Simulation summary

AlVO4 (I41/a) by DFT (PBEsol) -> lowest optical phonon at the zone centre (negative if imaginary) -118.9 cm⁻¹, mean electronic relative permittivity 5.686, long-wavelength refractive index (mean over directions) 2.385, birefringence (extraordinary less ordinary index) -0.172
marcasite iron(II) disulfide (Pnnm, No. 58), +1.6% uniaxial strain along [001], other dimensions held by r2SCAN meta-GGA -> computed smallest direct gap 1.674 eV
hexagonal close-packed thallium metal by DFT (PBE) (remark: doubtful: the k-mesh, or the interpolation on it, may be too coarse) -> volume 31.5 Å³ per atom [experiment: volume = 28.04 Å³/atom (5 K, diffraction)]
trigonal ZrNb4CrN6 (P3m1, No. 156) by PET-OMat-S (machine-learned potential) -> lowest optical phonon at the zone centre (negative if imaginary) 72.58 cm⁻¹
orthorhombic ordered W0.25Mo0.75S1.5Se0.5 (Pmm2, No. 25), +1.2% shear strain between [100] and [001] by PBE+rVV10L -> computed smallest direct gap 1.284 eV
trigonal ordered GaSe0.75S0.25 (P3m1, No. 156) by rSCAN (remark: doubtful: it includes the strain energy of another functional's geometry) -> formation energy -0.70 eV per atom
monoclinic Ti3Si3N8 (Pm, No. 6) by DFT (PBE) -> volume 12.3 Å³ per atom
monoclinic FeCo2Pd (P2/m, No. 10) by EAM (force field) -> bulk modulus 166 GPa
trigonal TiNbN2 (P321, No. 150) by MACE-MPA-0 (machine-learned potential) -> formation energy -1.19 eV per atom
rhombohedral chromium trichloride, -2.25% uniaxial strain along [11-20] by vdW-DF-C09 -> net magnetic moment 0.75 μB per atom [experiment: unstrained CrCl3 (rhombohedral low-temperature phase, R-3): saturation moment per atom = 0.75 μB (in a saturating field, 2 K, magnetization)]
InGa2ScN4 (P-42m), +2% uniaxial strain along [100] by DFT (PBEsol) -> energy relative to the unstrained cell 1.594 meV/atom, uniaxial stress, positive in tension 2.082 GPa
hexagonal ordered AlSe0.5S0.5 (P-6m2, No. 187), -2.25% biaxial strain in the (0001) plane by PBE+D3(BJ) -> strain normal to the (0001) plane 1.088 %
ScNi6C2Te2 (Pm), +2.4% biaxial strain in the (100) plane by MACE-MPA-0 (machine-learned potential) -> energy relative to the unstrained cell 4.703 meV/atom, mean in-plane stress, positive in tension 2.083 GPa
Ruddlesden-Popper Sr2TiO4 (I4/mmm) by optB88-vdW -> volume 13.9 Å³ per atom [experiment: volume = 13.58 Å³/atom (diffraction)]
ScGa2AlO6 (R3) by DFT (PBE) -> lattice constant a 5.093 Å, lattice constant c 13.58 Å, density 5.018 g/cm³, mean distance to the nearest neighbour 1.942 Å, shortest distance from O to its first shell of neighbours 1.907 Å, longest distance from O to its first shell of neighbours 2.204 Å
PbSc2B2O7 (R32), +1% uniaxial strain along [0001] by r2SCAN meta-GGA -> volume 16.9 Å³ per atom
hexagonal Co6TiSiGe5 (P6mm, No. 183), +1.5% uniaxial strain along [0001] by DFT (PBE) -> computed band gap 0.00 eV
trigonal KTlI2 (P-3m1, No. 164) by r2SCAN meta-GGA -> elastic constant C13 11.26 GPa, elastic constant C33 22.82 GPa, elastic constant C44 10.41 GPa, Poisson's ratio (Hill average) 0.319, longitudinal speed of sound in a polycrystal 2.170 km/s, transverse speed of sound in a polycrystal 1.120 km/s
monoclinic Ti7IrSi8 (Pm, No. 6) by MACE-MPA-0 (machine-learned potential) -> volume 14.5 Å³ per atom
trigonal ordered Ge0.625Si0.375 (P3m1, No. 156), -3.6% uniaxial strain along [0001], other dimensions held by GFN1-xTB (tight binding) -> computed band gap 0.00 eV
BiGaO3 (Pm-3m) by MACE-MPA-0+D3(BJ) (machine-learned potential) -> formation energy -1.61 eV per atom
rhombohedral CuBiNCl (R3m, No. 160) by rev-vdW-DF2 (remark: doubtful) -> mean electron effective mass 0.30 electron masses
orthorhombic InB2P3 (Cmcm, No. 63) by rev-vdW-DF2 -> volume 18.7 Å³ per atom
orthorhombic ordered Ta0.5Nb0.5P (Imm2, No. 44), +1.6% biaxial strain in the (001) plane by DFT (PBEsol) -> energy relative to the unstrained cell 8.898 meV/atom, mean in-plane stress, positive in tension 5.929 GPa
trigonal Ag3Bi2AsS6 (P-3m1, No. 164) by DFT (PBE) -> density 6.522 g/cm³, mean distance to the nearest neighbour 2.758 Å, lattice constant a 3.948 Å, lattice constant c 19.03 Å, mean distance from the As site to its 6 nearest neighbours 2.671 Å
orthorhombic W5Mo2 (Fmmm, No. 69) by PET-OMat-S (machine-learned potential) -> volume 16.1 Å³ per atom
MoReS4, sheet, +0.75% biaxial strain in its plane by DFT-LDA -> density of states within about 0.2 eV of the Fermi level 0.513 states/eV per atom, energy relative to the unstrained cell 1.502 meV/atom, mean in-plane stress, positive in tension 0.880 N/m
rhombohedral MnZrO3 (R-3, No. 148) by DFT (PBEsol) -> net magnetic moment 0.00 μB per atom
orthorhombic titanium orthosilicate (TiSiO4) (Cmmm, No. 65) by DFT (PBE) -> formation energy -2.77 eV per atom
Ge2BiSb3S8 (R3m) by rev-vdW-DF2 -> formation energy -0.35 eV per atom
orthorhombic ordered In0.5Al0.5N (Pmn21, No. 31) by DFT (PBEsol) (remark: without LO-TO splitting) -> highest zone-center phonon frequency 721 cm⁻¹
NaCl-type lithium hydride, -2% biaxial strain in the (111) plane by MACE-MPA-0+D3(BJ) (machine-learned potential) -> volume 7.2 Å³ per atom [experiment: unstrained LiH (Fm-3m): volume = 8.45 Å³/atom (diffraction)]